Simulation summary

EV93 gives trigonal zinc nitride in P3̄m1, #164 a density of states within about 0.2 eV of the Fermi level of 0.035 states/eV per atom.
AM05 gives Zr3MnO in Pm-3m a volume of 16.8 Å³/atom.
PBEsol predicts that Cd5Se4Te in I4/mmm has a lowest optical phonon at the zone centre (negative if imaginary) of 30.62 cm⁻¹.
ωB97X gives double perovskite Sr2AlTaO6 in Fm-3m (+2.4% uniaxial strain along [001]) a volume of 12.1 Å³/atom.
Experiment gives Mg2SiO4 (Fd-3m) a formation enthalpy of -513.3 kcal/mol (spinel, 298 K). r2SCAN+D3(BJ) predicts that Mg2SiO4 in Fd-3m (remark: doubtful: it includes the strain energy of another functional's geometry) has a formation energy of -3.08 eV/atom.
HISS gives orthorhombic HfSn₃Zr₄N₂ in Fmmm, #69 a density of states within about 0.2 eV of the Fermi level of 0.557 states/eV per atom.
LDA gives Li3SbS4 in P-43m a calculated smallest direct gap of 1.222 eV.
PBEsol predicts that hexagonal Sc₂Cd in P6₃/mmc, #194 has a lowest optical phonon at the zone centre (negative if imaginary) of 75.92 cm⁻¹.
When unstrained ZrO2 (monoclinic, P21/c) is measured, the smallest direct gap is 5.3 eV (electron energy loss spectroscopy). ωB97X predicts that ferroelectric orthorhombic zirconia (+3.6% shear strain between [001] and [010]) has a calculated smallest direct gap of 10.88 eV.
r2SCAN+rVV10 gives pyrite-type MgSe₂ a formation energy of -1.00 eV/atom.
SevenNet-0 (machine-learned potential) gives YInSe3 in R3c a volume of 28.3 Å³/atom.
HSE06 gives hexagonal Ni₂AgSn in P6₃/mmc, #194 a formation energy of 0.02 eV/atom.
r2SCAN gives orthorhombic Ca₂Mg₂AsS₂Cl in Imm2, #44 (on the lattice of Ca2Mg2AsSe2Cl) a mean distance to the nearest neighbour of 2.719 Å and a mean distance from the S site to its 6 nearest neighbours of 2.876 Å.
HSE06 predicts that tetragonal Cu₃Sc₃SiSe₈ in P4̄, #81 has a lattice constant a of 5.811 Å, a lattice constant c of 11.14 Å, a density of 4.351 g/cm³, a mean distance to the nearest neighbour of 2.428 Å, a shortest distance from Cu to its first shell of neighbours of 2.457 Å and a longest distance from Cu to its first shell of neighbours of 2.491 Å.
In the lab, unstrained CaZn2P2 (P-3m1) shows a thermal conductivity of 3.3 W/(m K) (295 K, experimental lattice thermal conductivity). PET-MAD-S 1.6 (machine-learned potential) gives trigonal CaZn₂P₂ in P3̄m1, #164 (+4.5% uniaxial strain along [11-20]) a mean lattice thermal conductivity at 300 K of 4.953 W/(m K), a lattice thermal conductivity across the c axis at 300 K of 5.429 W/(m K), a lattice thermal conductivity along the c axis at 300 K of 4.001 W/(m K) and a mean lattice thermal conductivity at 300 K with a single isotope of each element of 5.096 W/(m K).
PBEsol gives tetragonal MnFe₇N₂ in I4/mmm, #139 (remark: not the ground state) a lowest optical phonon at the zone centre (negative if imaginary) of 94.58 cm⁻¹.
PBEsol gives tetragonal LuCuOTe in P4/nmm, #129 a volume of 17.4 Å³/atom.
PBEsol predicts that rhombohedral RbSbTe₂ in R3m, #160 has an elastic constant C13 of 19.16 GPa, an elastic constant C33 of 48.86 GPa, an elastic constant C44 of 17.12 GPa, a Poisson's ratio (Hill average) of 0.276, a longitudinal speed of sound in a polycrystal of 3.023 km/s and a transverse speed of sound in a polycrystal of 1.681 km/s.
Experiment gives VIr (P4/mmm) a volume of 13.79 Å³/atom (diffraction). r2SCAN predicts that L10 VIr has a volume of 13.6 Å³/atom.
r2SCAN+rVV10 gives tetragonal K₂FeGeTe₄ in I4̄2m, #121 a largest spin moment on one atom of 3.500 μB.
HSE06 predicts that W2Ta2C3 in C2/m has a volume of 11.6 Å³/atom.
In the lab, unstrained YTaO4 (C2/c) shows a band gap of 5.0 eV (transmittance). r2SCAN+SOC gives M'-YTaO4 in P2/c (-0.5% biaxial strain in the (010) plane) a calculated smallest direct gap of 4.963 eV.
HSE06 predicts that tetragonal Sc₂GaN₃ in I4/mmm, #139 (at 3 GPa) has a change in volume of -1.345 %.
LDA gives orthorhombic SrYAgSe₃ in Cmcm, #63 a calculated smallest direct gap of 1.449 eV.